Compound; Space group; System; measured; Functional; Result
CaCO3; Pnma; -; a = 5.742, b = 4.961, c = 7.97 Å (diffraction, on the paper's own axes), density 2.93 g/cm³ (aragonite, mineral specific gravity); DFT-PBE; "lattice parameter a 6.668 Å; b lattice parameter 8.522 Å; c 4.543 Å; calculated density 2.575 g/cm3; nearest-neighbor distance averaged over all atoms 1.515 Å; shortest bond length from Ca to its first coordination sphere 2.384 Å"
PbBi2TiO6; R32; at 6 GPa; -; DFT-r2SCAN; "lattice parameter a 5.998 Å; c 14.72 Å; calculated density 8.354 g/cm3; nearest-neighbor distance averaged over all atoms 2.055 Å; average of the 6 shortest interatomic distances from the Bi site 2.329 Å"
Mo3TaS4Se4; P3m1; +2% biaxial strain in the (0001) plane; -; rev-vdW-DF2; "lattice parameter a 3.336 Å; c 25.06 Å; calculated density 6.277 g/cm3; nearest-neighbor distance averaged over all atoms 2.508 Å; shortest bond length from Ta to its first coordination sphere 2.583 Å; distance from Ta to its farthest first-shell neighbor 2.584 Å"
ordered Sc0.8In0.2N; R-3m; +1% biaxial strain in the (0001) plane; -; DFT-r2SCAN; "lattice parameter a 3.250 Å; c 38.98 Å; calculated density 5.094 g/cm3; nearest-neighbor distance averaged over all atoms 2.273 Å; shortest bond length from In to its first coordination sphere 2.322 Å; distance from In to its farthest first-shell neighbor 2.322 Å"
GeSiCSn; Pmm2; -; -; DFT-PBE; "lattice parameter a 3.268 Å; b lattice parameter 4.003 Å; c 5.642 Å; calculated density 5.207 g/cm3; nearest-neighbor distance averaged over all atoms 2.133 Å; shortest bond length from Ge to its first coordination sphere 2.419 Å"
NbLiO2S; Cc; +0.75% biaxial strain in the (001) plane; -; DFT-PBEsol; "lattice parameter a 9.596 Å; b lattice parameter 5.692 Å; c 6.117 Å; calculated density 4.091 g/cm3; nearest-neighbor distance averaged over all atoms 2.007 Å; shortest bond length from Nb to its first coordination sphere 1.846 Å"
VTaSi4; P2; +2% biaxial strain in the (100) plane; -; DFT (LDA); "lattice parameter a 4.606 Å; b lattice parameter 13.06 Å; c 4.721 Å; calculated density 6.996 g/cm3; nearest-neighbor distance averaged over all atoms 2.525 Å; shortest bond length from Si to its first coordination sphere 2.480 Å"
HfN; P63/mmc; +1.5% biaxial strain in the (0001) plane; unstrained HfN (cubic, Fm-3m): density 13.8 g/cm³ (298 K); DFT-PBEsol; "lattice parameter a 3.177 Å; c 5.367 Å; calculated density 13.62 g/cm3; nearest-neighbor distance averaged over all atoms 2.273 Å; shortest bond length from Hf to its first coordination sphere 2.273 Å; distance from Hf to its farthest first-shell neighbor 2.273 Å"
Hg2Sb2Te5; P-3m1; +2% biaxial strain in the (0001) plane; -; PBE+D3(BJ); "lattice parameter a 4.406 Å; c 16.04 Å; calculated density 7.896 g/cm3; nearest-neighbor distance averaged over all atoms 3.041 Å; shortest bond length from Hg to its first coordination sphere 3.039 Å; distance from Hg to its farthest first-shell neighbor 3.063 Å"
Zr2WMo3N6; P3m1; -2% biaxial strain in the (11-20) plane; -; DFT-r2SCAN; "lattice parameter a 2.888 Å; c 17.08 Å; calculated density 9.763 g/cm3; nearest-neighbor distance averaged over all atoms 2.175 Å; shortest bond length from N to its first coordination sphere 2.148 Å; distance from N to its farthest first-shell neighbor 2.297 Å"
Ir5B4; P63/mmc; +1% biaxial strain in the (0001) plane; -; DFT-PBEsol; "lattice parameter a 3.544 Å; c 18.31 Å; calculated density 16.75 g/cm3; nearest-neighbor distance averaged over all atoms 2.142 Å; shortest bond length from B to its first coordination sphere 2.055 Å; distance from B to its farthest first-shell neighbor 2.429 Å"
HfWCSi; R3m; +0.8% biaxial strain in the (0001) plane; -; DFT-r2SCAN; "lattice parameter a 3.270 Å; c 18.59 Å; calculated density 11.65 g/cm3; nearest-neighbor distance averaged over all atoms 2.296 Å; shortest bond length from W to its first coordination sphere 2.170 Å; distance from W to its farthest first-shell neighbor 2.170 Å"